Simulation summary

Au2Pd2Ni3La2 [Fmm2] by DFT-PBEsol -> density of states within about 0.4 eV of the Fermi energy 0.630 states/eV per atom
Hf2TaSe3Te3 [Cm] by MGGAC -> density of states within about 0.4 eV of the Fermi energy 0.363 states/eV per atom
Zn3IrHf4 [Pmmm], neutral N interstitial defect (N_i), 32 atoms/cell by optB88-vdW -> density of states within about 0.4 eV of the Fermi energy 0.527 states/eV per atom
W2V2S5Te3 [Pm], neutral W-on-V antisite (5-fold site), 24-atom cell by r2SCAN+D3(BJ) -> density of states within about 0.4 eV of the Fermi energy 0.426 states/eV per atom
Heusler Ru2MnSb by DFT-r2SCAN -> density of states within about 0.4 eV of the Fermi energy 0.541 states/eV per atom, degree of spin polarisation around E_F 82.43 %, highest spin moment of any atom 3.781 Bohr magnetons [experiment: ordered moment 4.4 μB (for Mn, neutron diffraction)]
NbMoS2Se2 [Imm2], As substituting for S (next to 3 Nb), 1 in 8 by HSE06+D3(BJ) -> density of states within about 0.4 eV of the Fermi energy 0.252 states/eV per atom
SnIn2MnO6 [R-3], neutral F interstitial defect (F_i), 30 atoms/cell by BEEF-vdW (remark: not the ground state) -> density of states within about 0.4 eV of the Fermi energy 0.104 states/eV per atom, degree of spin polarisation around E_F 96.62 %, net μ_spin per cell 13.97 Bohr magnetons, highest spin moment of any atom 4.492 Bohr magnetons
CrScO4 [Cmcm], Mo replacing Cr (MoCr), sublattice concentration 1/6 by DFT-PBEsol -> density of states within about 0.4 eV of the Fermi energy 0.340 states/eV per atom, degree of spin polarisation around E_F 96.94 %, net μ_spin per cell 6 Bohr magnetons, highest spin moment of any atom 0.915 Bohr magnetons
In3Te [R-3m], neutral H interstitial defect (H_i), 28 atoms/cell by r2SCAN+rVV10+SOC -> density of states within about 0.4 eV of the Fermi energy 0.375 states/eV per atom
ZrTa2N [P4/nmm], O substituting for N, 1 in 8 by DFT-HSE06 -> density of states within about 0.4 eV of the Fermi energy 0.493 states/eV per atom
Si4C [Imm2], neutral Si vacancy (VSi) (site 5 of 5), 30 atoms/cell by OFR2 -> density of states within about 0.4 eV of the Fermi energy 0.157 states/eV per atom
Ga2In2Mg7 [C2/m], Cd replacing In (CdIn), sublattice concentration 1/6 by DFT-r2SCAN -> density of states within about 0.4 eV of the Fermi energy 0.332 states/eV per atom
AlY3N [Pm-3m] by HISS -> density of states within about 0.4 eV of the Fermi energy 0.343 states/eV per atom
La2Pd4GaAl3 [C222], neutral H interstitial, 30-atom cell by DFT-r2SCAN -> density of states within about 0.4 eV of the Fermi energy 0.577 states/eV per atom
MnGaGe [P4/nmm], As substituting for Ge, 1 in 8 by DFT-HSE06 -> density of states within about 0.4 eV of the Fermi energy 0.282 states/eV per atom, degree of spin polarisation around E_F -3.72 %, net μ_spin per cell 31.07 Bohr magnetons, highest spin moment of any atom 4.074 Bohr magnetons
Zr3Li [I4/mmm], neutral Li-on-Zr antisite defect (LiZr) (site 2 of 2), 32 atoms/cell by DFT-PBEsol -> density of states within about 0.4 eV of the Fermi energy 1.034 states/eV per atom
Ag2MgBa2 [P4/mbm] by DFT (LDA) -> density of states within about 0.4 eV of the Fermi energy 0.672 states/eV per atom
LaCoAl [Pbcm] by DFT-HSE06 -> density of states within about 0.4 eV of the Fermi energy 0.452 states/eV per atom
AuCoTi2 [P21/m] by DFT-PBEsol -> density of states within about 0.4 eV of the Fermi energy 0.911 states/eV per atom
Bi2K2RbCs3 [P3m1] by DFT-PBEsol -> density of states within about 0.4 eV of the Fermi energy 0.764 states/eV per atom
WTa2Zr2C5 [C2/m] by DFT-PBEsol -> density of states within about 0.4 eV of the Fermi energy 0.332 states/eV per atom
PdZr2Si2 [Immm], neutral Pd-on-Si antisite defect (PdSi), 35 atoms/cell by DFT-PBEsol -> density of states within about 0.4 eV of the Fermi energy 0.606 states/eV per atom
La4GeBiTe2 [P2/m], Mo replacing Bi (MoBi), sublattice concentration 1/4 by HISS -> density of states within about 0.4 eV of the Fermi energy 0.156 states/eV per atom
NbW3Se4Te4 [P3m1], neutral Te vacancy (site 3 of 4), 36-atom cell by BEEF-vdW -> density of states within about 0.4 eV of the Fermi energy 0.203 states/eV per atom
A15 Mo3Sn [Pm-3n] by DFT-r2SCAN -> density of states within about 0.4 eV of the Fermi energy 0.552 states/eV per atom
SnFe6Si [P4/mmm], Mn replacing Fe (MnFe) (8-fold site), sublattice concentration 1/24 by DFT-r2SCAN -> density of states within about 0.4 eV of the Fermi energy 0.735 states/eV per atom, degree of spin polarisation around E_F -40.88 %, net μ_spin per cell 53.8 Bohr magnetons, highest spin moment of any atom 2.729 Bohr magnetons
ZnAgSc2 [P4/mmm], Ta replacing Sc (TaSc), sublattice concentration 1/16 by HSEsol -> density of states within about 0.4 eV of the Fermi energy 0.553 states/eV per atom
Y2ZrSb3 [I4/mmm], P substituting for Sb (next to 2 Y and 4 Zr), 1 in 15 by DFT-PBEsol -> density of states within about 0.4 eV of the Fermi energy 0.284 states/eV per atom
RhIr4La2Ge3 [P-4m2], neutral Ir-on-Ge antisite defect (IrGe) (4-fold site), 30 atoms/cell by DFT-PBEsol -> density of states within about 0.4 eV of the Fermi energy 0.636 states/eV per atom
Rh5Y2P2 [P4/mmm], neutral P vacancy (VP), 36 atoms/cell by MVS -> density of states within about 0.4 eV of the Fermi energy 0.558 states/eV per atom
CuAgIr4 [Amm2] by DFT-r2SCAN -> density of states within about 0.4 eV of the Fermi energy 1.125 states/eV per atom
V5Se4 [I4/m], Si substituting for V (12-fold site), 10% Si by DFT-r2SCAN -> density of states within about 0.4 eV of the Fermi energy 0.528 states/eV per atom